Within r2SCAN, the point defect S<sub>P</sub> (site 5 of 8) in In<sub>7</sub>GaP<sub>8</sub> [No. 8] (on 1 of 16 sublattice sites) is found to have a calculated largest energy gap near the Fermi level of 0.748 eV and a calculated gap between the highest occupied and lowest unoccupied levels of 0.000 eV.
chalcopyrite CuGaTe<sub>2</sub> was studied in DSH, where its calculated largest energy gap near the Fermi level equals 1.639 eV and its calculated gap between the highest occupied and lowest unoccupied levels equals 1.639 eV. When it is measured, the band gap is 1.23 eV (chalcopyrite).
The point defect K<sub>Ce</sub> in ceria (CeO<sub>2</sub>) (on 1 of 8 sublattice sites) was studied in HSE06, where its calculated largest energy gap near the Fermi level equals 2.725 eV, its calculated gap between the highest occupied and lowest unoccupied levels equals 0.000 eV, its total spin magnetic moment of the cell equals 3 μ_B and its maximum site-projected spin moment equals 0.242 μ_B. In experiments on undoped CeO2 (Fm-3m), the band gap is 3.2 eV (bulk).
Within HSE06+D3(BJ), the point defect As<sub>Se</sub> (site 3 of 3) in Ga<sub>8</sub>TeSe<sub>3</sub>S<sub>4</sub> [No. 8] (dopant: As, 8.33%) is found to have a calculated largest energy gap near the Fermi level of 1.586 eV and a calculated gap between the highest occupied and lowest unoccupied levels of 0.000 eV.
Within HISS, the neutral point defect V<sub>Cr</sub> (6-fold site) in KCr<sub>3</sub>O<sub>8</sub> [No. 2] (36-atom supercell) is found to have a calculated largest energy gap near the Fermi level of 1.521 eV, a calculated gap between the highest occupied and lowest unoccupied levels of 0.702 eV, a total spin magnetic moment of the cell of 3 μ_B and a maximum site-projected spin moment of 1.591 μ_B.
The point defect Al<sub>B</sub> in Eu<sub>3</sub>B<sub>2</sub>O<sub>6</sub> [No. 167] (on 1 of 8 sublattice sites) was studied in r2SCANh, where its calculated largest energy gap near the Fermi level equals 1.411 eV, its calculated gap between the highest occupied and lowest unoccupied levels equals 0.239 eV, its total spin magnetic moment of the cell equals 82 μ_B and its maximum site-projected spin moment equals 6.719 μ_B.
Within HSE06, F substituting for O (3-fold site) in CaH2PbO2Br2 [Cm] (1 in 8) is found to have a calculated largest energy gap near the Fermi level of 3.806 eV and a calculated gap between the highest occupied and lowest unoccupied levels of 0.000 eV.
Within HSE06, the point defect Sc<sub>W</sub> in a sheet of WSe<sub>2</sub> (dopant: Sc, 14.3%) (remark: doubtful: the run may have ended in a false, metastable or unconverged electronic or spin state) is found to have a calculated largest energy gap near the Fermi level of 0.630 eV and a maximum site-projected spin moment of 0.250 μ_B.
Within r2SCAN, the neutral point defect Sr<sub>i</sub> in Ba<sub>4</sub>SrAu<sub>2</sub>O<sub>8</sub> [No. 139] (30-atom supercell) (remark: doubtful) is found to have a calculated largest energy gap near the Fermi level of 0.946 eV.
Within N12, the point defect Sn<sub>Bi</sub> (site 2 of 2) in GeBi<sub>4</sub>Se<sub>7</sub> [No. 164] (on 1 of 12 sublattice sites) (remark: doubtful) is found to have a calculated largest energy gap near the Fermi level of 0.208 eV.
Within OFR2, the point defect Te<sub>As</sub> (site 5 of 6) in Ga<sub>4</sub>PAs<sub>3</sub> [No. 6] (on 1 of 12 sublattice sites) is found to have a calculated largest energy gap near the Fermi level of 0.712 eV and a calculated gap between the highest occupied and lowest unoccupied levels of 0.000 eV. Measurements on Ga4PAs3 (alloy, F-43m) find a band gap of 1.72 eV (film, photoluminescence).
Within PBEsol, the neutral point defect V<sub>Br</sub> (next to 1 I) in KIBr<sub>6</sub> [No. 2] (24-atom supercell) (remark: doubtful) is found to have a calculated largest energy gap near the Fermi level of 0.894 eV.
A neutral Sn vacancy (4-fold site) in Sn2Se3 [Cc] (30-atom cell) was studied in HSE06, where its calculated largest energy gap near the Fermi level equals 1.062 eV and its calculated gap between the highest occupied and lowest unoccupied levels equals 1.062 eV.
The point defect Ta<sub>Mo</sub> (site 1 of 2) in tetragonal Gd<sub>2</sub>Mo<sub>3</sub>O<sub>12</sub> (on 1 of 6 sublattice sites) was studied in r2SCAN, where its calculated largest energy gap near the Fermi level equals 3.701 eV and its calculated gap between the highest occupied and lowest unoccupied levels equals 0.000 eV.
A neutral Ga-on-Li antisite (site 2 of 2) in Li2InGaTe4 [I-4] (40-atom cell) was studied in GW (G₀W₀@r2SCAN) (remark: doubtful), where its calculated largest energy gap near the Fermi level equals 1.498 eV.
Within HSE06, Hf substituting for Cu in Cu2ZnSnSe4 [I-42m] (1 in 8) is found to have a calculated largest energy gap near the Fermi level of 0.233 eV and a calculated gap between the highest occupied and lowest unoccupied levels of 0.000 eV. Experimentally, undoped Cu2ZnSnSe4 (kesterite) has a band gap of 1.0 eV (direct).
Within AM05, B3 MgSe is found to have a calculated largest energy gap near the Fermi level of 2.636 eV and a calculated gap between the highest occupied and lowest unoccupied levels of 2.636 eV. When it is measured, the band gap is 4.05 eV (zinc blende, 300 K).
Within PBEsol, ZnMnSiO5 [P-1] (remark: not the ground state) is found to have a calculated largest energy gap near the Fermi level of 0.931 eV and a calculated gap between the highest occupied and lowest unoccupied levels of 0.931 eV.
Within MN15, Zn<sub>4</sub>S<sub>2</sub>SeTe [No. 25] is found to have a calculated largest energy gap near the Fermi level of 3.150 eV and a calculated gap between the highest occupied and lowest unoccupied levels of 3.150 eV.
Within HSE06, the point defect As<sub>Sn</sub> in antiperovskite Sr<sub>3</sub>SnO [No. 221] (dopant: As, 14.3%) is found to have a calculated largest energy gap near the Fermi level of 0.262 eV and a calculated gap between the highest occupied and lowest unoccupied levels of 0.000 eV.
Within HISS, a 2D slab of ScBiTe<sub>3</sub> is found to have a calculated largest energy gap near the Fermi level of 1.970 eV and a calculated gap between the highest occupied and lowest unoccupied levels of 1.970 eV.
Sn substituting for Ge (site 1 of 6) in GeS2 [Pc] (1 in 12) was studied in r2SCAN, where its calculated largest energy gap near the Fermi level equals 2.663 eV and its calculated gap between the highest occupied and lowest unoccupied levels equals 2.663 eV. Experimentally, undoped GeS2 (amorphous) has an optical gap of 3.07 eV (298 K, Tauc gap).
Within HSE06, the neutral point defect V<sub>O</sub> (next to 1 Ni and 2 Pt) in a sheet of Pt<sub>3</sub>NiO<sub>8</sub> (36-atom supercell) is found to have a calculated largest energy gap near the Fermi level of 1.422 eV and a calculated gap between the highest occupied and lowest unoccupied levels of 1.422 eV.
Within HSE06, the neutral point defect Zn<sub>Cd</sub> in MgCdZnSe<sub>3</sub> [No. 186] (36-atom supercell) is found to have a calculated largest energy gap near the Fermi level of 2.118 eV and a calculated gap between the highest occupied and lowest unoccupied levels of 2.118 eV.
The point defect Se<sub>Sb</sub> in In<sub>4</sub>GaP<sub>3</sub>Sb<sub>2</sub> [No. 22] (on 1 of 6 sublattice sites) was studied in HSE06, where its calculated largest energy gap near the Fermi level equals 0.402 eV and its calculated gap between the highest occupied and lowest unoccupied levels equals 0.000 eV.
Within RS-DDH, the point defect Ag<sub>Pb</sub> in α-PbO [No. 129] (dopant: Ag, 6.25%) is found to have a calculated largest energy gap near the Fermi level of 1.702 eV, a calculated gap between the highest occupied and lowest unoccupied levels of 1.702 eV, a total spin magnetic moment of the cell of 1 μ_B and a maximum site-projected spin moment of 0.416 μ_B. In the lab, PbO (P4/nmm) shows a band gap of 1.94 eV (an indirect gap, at 300 K, by optical absorption, on a single crystal).
Ga substituting for Nb in fergusonite LaNbO4 [C2/c] (1 in 4) was studied in HSE06 (remark: doubtful: the cell isn't fully relaxed), where its calculated largest energy gap near the Fermi level equals 3.292 eV, its calculated gap between the highest occupied and lowest unoccupied levels equals 2.006 eV, its total spin magnetic moment of the cell equals 2 μ_B and its maximum site-projected spin moment equals 0.795 μ_B. Experiment gives undoped LaNbO4 (monoclinic fergusonite, C2/c) a band gap of 4.35 eV (powder, UV-vis diffuse reflectance).
Within PBE0, a substitutional S impurity at the Te site in stannite Cu2HgSnTe4 (sublattice concentration 1/16) is found to have a calculated largest energy gap near the Fermi level of 1.039 eV and a calculated gap between the highest occupied and lowest unoccupied levels of 1.039 eV.
Within PBEsol, Sc<sub>13</sub>Cu<sub>11</sub>B<sub>2</sub>O<sub>26</sub> [No. 1] (closely spaced impurity pair) is found to have a calculated largest energy gap near the Fermi level of 0.891 eV and a calculated gap between the highest occupied and lowest unoccupied levels of 0.649 eV.
FeAs<sub>2</sub>O [No. 26] was studied in HSE03, where its calculated largest energy gap near the Fermi level equals 1.331 eV, its calculated gap between the highest occupied and lowest unoccupied levels equals 1.331 eV and its maximum site-projected spin moment equals 3.317 μ_B.
wolframite-type ScNbO<sub>4</sub> [No. 13] was studied in r2SCAN0, where its calculated largest energy gap near the Fermi level equals 6.312 eV and its calculated gap between the highest occupied and lowest unoccupied levels equals 6.312 eV. When ScNbO4 (P2/c) is measured, the band gap is 4.8 eV (monoclinic wolframite-type, powder, UV-vis diffuse reflectance).
Within HISS, the neutral point defect Mg<sub>i</sub> in MgCu<sub>2</sub>SiS<sub>2</sub>Se<sub>2</sub> [No. 5] (32-atom supercell) is found to have a calculated largest energy gap near the Fermi level of 1.937 eV and a calculated gap between the highest occupied and lowest unoccupied levels of 1.937 eV.